DFT results

Task: estimate the DD-r2SCANH result for wurtzite CdTe.
Answer: calculated largest energy gap near the Fermi level 1.937 eV and calculated E_LUMO − E_HOMO 1.937 eV
Experimentally, CdTe (wurtzite, P63mc) has a band gap of 1.53 eV (nanostructure, micro-photoluminescence).

Task: estimate the DFT-LDA result for Mg3ZnO4 (Cmmm, orthorhombic).
Answer: calculated Eg 3.4 eV

Task: estimate the DD-r2SCANH result for the neutral molybdenum vacancy (VMo) (site 2 of 4) in MoO3 (P1, triclinic) (32 atoms per supercell) (remark: doubtful).
Answer: calculated largest energy gap near the Fermi level 1.762 eV
In the lab, undoped MoO3 (orthorhombic alpha-MoO3, Pnma) shows a band gap of 3.2 eV.

Q: What does GGA-PBEsol give for La8Sb2Te4SeS (C2/m)?
A: The heat of formation is -1.6 eV/atom.